Computed values

Q: What does PET-MAD-S 1.6 (machine-learned potential) give for AgAlS₂ (space group P3m1, #156)?
A: The E − E(I-42d) is 72.55 meV per atom.

In experiments on RbAlSiO4 (Pna21), the density is 3.14 g/cm³.
Task: estimate the DFT-PBE result for RbAlSiO₄ (space group P6₃, #173).
Answer: cell length a 5.338 angstrom, c 8.896 angstrom, density 3.094 g/cm3, mean NN distance 1.861 angstrom, d_min(O–first shell) 1.637 angstrom and longest O bond length in the first coordination shell 1.760 angstrom

Task: estimate the SevenNet-0 (machine-learned potential) result for La₂PbZrO₆ (space group R-3, #148) (remark: without LO-TO splitting).
Answer: highest Γ-point phonon frequency 608 cm⁻¹

Task: estimate the DFT (LDA) result for La2Si3O9 (space group P63/m).
Answer: formation energy from the elements -3.46 eV per atom

Task: estimate the PET-OMAD-S (machine-learned potential) result for Hg2SeTe (space group P3m1).
Answer: volume per atom 31.7 Å3/atom

Measurements on Co (Fm-3m) find a Young's modulus of 199.7 GPa (β (fcc), 298 K) and a C11 of 225 GPa (298 K). Measurements on Co (P63/mmc) find a shear modulus of 80 GPa (298 K).
Q: What does optB88-vdW give for fcc Co?
A: The density of states within about 0.2 eV of the Fermi energy is 1.198 states/eV per atom, the average Fermi velocity is 3.606 10⁵ m/s, the spin polarization P close to the Fermi level is -75.35 %, the VRH shear modulus G is 99.93 GPa, the Hill Young's modulus EH is 259.6 GPa and the elastic stiffness constant C11 is 294.0 GPa.

Task: estimate the TASK result for W₄Se₇Te (space group Cm, #8) (remark: doubtful).
Answer: CBM effective mass 0.48 mₑ

Experiment gives Zr (P6/mmm) a shear modulus of 45.1 GPa (ultrasonic interferometry at 6.9-10.9 GPa) and a Young's modulus of 118.3 GPa (ultrasonic velocities).
Task: estimate the DFT (LDA) result for ω-Zr (space group P6/mmm).
Answer: density of states within about 0.2 eV of the Fermi energy 0.971 states/eV per atom, average Fermi velocity 3.445 10⁵ m/s, VRH shear modulus G 43.34 GPa, Hill Young's modulus EH 114.7 GPa, elastic stiffness constant C11 181.8 GPa and elastic stiffness constant C12 86.51 GPa

When KNbO3 (orthorhombic perovskite, Amm2) is measured, the formation enthalpy is -1336 kJ/mol (powder, 298 K, oxide melt solution calorimetry with thermochemical cycle).
Task: estimate the SevenNet-0+D3(BJ) (machine-learned potential) result for KNbO₃ (space group Pm-3m, #221).
Answer: formation energy from the elements -2.53 eV per atom

Q: What does DFT-PBEsol give for Sn₃SeTe₂ (space group P-3m1, #164) (under biaxial strain of -2.25% in the (0001) plane, other dimensions fixed)?
A: The strain energy per atom is 11.11 meV per atom and the average in-plane normal stress (+ tensile, − compressive) is -2.807 GPa.

Q: What does DFT-PBE give for GeSi₂N₄ (space group P2₁/m, #11) (+0.8% [001] uniaxial strain)?
A: The CBM effective mass is 0.43 mₑ.

Q: What does DFT-PBEsol give for Ba2CeWS6 (space group P4/mmm)?
A: The volume per atom is 24.9 Å3/atom.

Q: What does SevenNet-0 (machine-learned potential) give for InAl₅N₆ (space group Cm, #8)?
A: The volume per atom is 11.5 Å3/atom.

Task: estimate the GFN1-xTB (tight binding) result for In3BN4 (space group Cm).
Answer: lowest zone-center optical phonon frequency (negative if imaginary) -476.5 cm⁻¹

Task: estimate the MEAM (force field) result for MnFeNi₆ (space group P4/mmm, #123) (biaxial ε∥ = +0.8%, (001) plane).
Answer: volume per atom 11.3 Å3/atom

As measured, unstrained LuBa2Cu3O6 (P4/mmm) has a volume of 14.55 Å³/atom (diffraction).
Task: estimate the DFT-r2SCAN result for LuBa2Cu3O6 (space group P4/mmm) (-2.4% biaxial strain in the (001) plane).
Answer: volume per atom 14.1 Å3/atom

Q: What does PET-OMat-S (machine-learned potential) give for InGaPAs (space group Pm, #6) (biaxial ε∥ = +3%, (100) plane)?
A: The volume per atom is 26.2 Å3/atom.

Task: estimate the DFT-PBE result for ScTaGe₄ (space group F222, #22) (-0.8% [100] uniaxial strain).
Answer: cell length a 5.120 angstrom, lattice parameter b 8.839 angstrom, c 9.063 angstrom, density 8.364 g/cm3, mean NN distance 2.696 angstrom and d_min(Sc–first shell) 2.708 angstrom

Q: What does DFT-PBE give for MgO?
A: The CBM effective mass is 0.34 mₑ.

Q: What does DFT-r2SCAN give for LiFeP (space group P4/nmm, #129) (+1.5% [001] uniaxial strain)?
A: The mean transverse normal strain is -0.242 %.

When AlAg (R-3m) is measured, the volume is 17.18 Å³/atom (diffraction).
Task: estimate the EAM (force field) result for AlAg (space group C2/m).
Answer: volume per atom 16.7 Å3/atom

Q: What does DFT-PBE give for Sn2Ge3SiN8 (space group Pm) (+2% biaxial strain in the (001) plane, other dimensions held)?
A: The strain energy per atom is 9.992 meV per atom and the average in-plane normal stress (+ tensile, − compressive) is 5.950 GPa.

Q: What does DFT-PBE give for 6H-ZnS (initial symmetry P63mc, configuration 2)?
A: The total energy with respect to the P63mc structure (form 1) is -0.20 meV per atom.

Q: What does PET-OMat-S (machine-learned potential) give for FePt₂Ni₅ (space group P4/mmm, #123) (biaxial ε∥ = -1.5%, (001) plane)?
A: The volume per atom is 11.9 Å3/atom.

Task: estimate the DFT (LDA) result for CdSnS₃ (space group R3m, #160).
Answer: volume per atom 20.5 Å3/atom

Task: estimate the MACE-MPA-0 (machine-learned potential) result for LaHfCoAu (space group Amm2, #38).
Answer: volume per atom 21.1 Å3/atom

Q: What does MACE-MPA-0+D3(BJ) (machine-learned potential) give for YSc₂Al₂N₅ (space group R3m, #160) (remark: without LO-TO splitting)?
A: The highest Γ-point phonon frequency is 709 cm⁻¹.

Q: What does EAM (force field) give for Fe₂CoCu (space group P2/m, #10) (biaxial ε∥ = +2.4%, (001) plane)?
A: The strain energy per atom is 10.53 meV per atom and the average in-plane normal stress (+ tensile, − compressive) is 5.608 GPa.

Q: What does DFT-r2SCAN give for ScMn₅Fe₂O₁₂ (space group C2/m, #12)?
A: The maximum spin magnetic moment on a single atom is 4.500 μ_B.

Task: estimate the DFT-r2SCAN result for CSi₅ (space group P-6m2, #187) (biaxial ε∥ = +1%, (0001) plane).
Answer: εzz (z normal to the (0001) plane) -0.299 %

Task: estimate the DFT-PBE result for InAlN₂ (space group P3m1, #156) (pressurized to 4.5 GPa).
Answer: lowest zone-center optical phonon frequency (negative if imaginary) 141.2 cm⁻¹

Task: estimate the DFT-r2SCAN result for Cs₂VGe₃O₉ (space group P6₃/m, #176).
Answer: net spin moment 0.00 Bohr magnetons per atom